DFT results

* gadolinium scandium uranium oxide (GdScUO6) (Pmmn): HSE06 hybrid DFT theoretical VBM–CBM gap 2.95 eV
* Tl2TeO6 (P2/c): r2SCAN+rVV10 magnetization M 0.00 μ_B/atom
* beryllium manganese fluoride (BeMn2F6) (I41/acd): r2SCAN+U magnetization M 0.00 μ_B/atom
* strontium nickel hydride (Sr3Ni2H9) (P-3m1), (0001) facet: r2SCAN meta-GGA specific surface energy 0.52 J m-2
* BiInWSe5 (P1): r2SCAN+rVV10 V/N 25.4 Å3/atom
* spinel MgS4Sc2: HSE06 hybrid DFT theoretical VBM–CBM gap 2.63 eV [experimental value: band gap 3.0 eV (powder, 300 K, optical)]
* iron tungsten oxide (Fe2WO6) (R3m): r2SCAN+U stabilisation energy of spiral magnetic order with respect to the lowest-energy collinear order 12.8 meV per magnetic atom, twist rate of the spin spiral 358 ° per nm, modulation period of the spiral spin structure 10 Å, spin-spiral turn angle between the closest neighbors that turn, measured from collinear alignment 61 degrees
* cesium strontium cadmium iodide (Cs2SrCdI6) (P21/c), (112) facet: r2SCAN+rVV10 specific surface energy 0.27 J m-2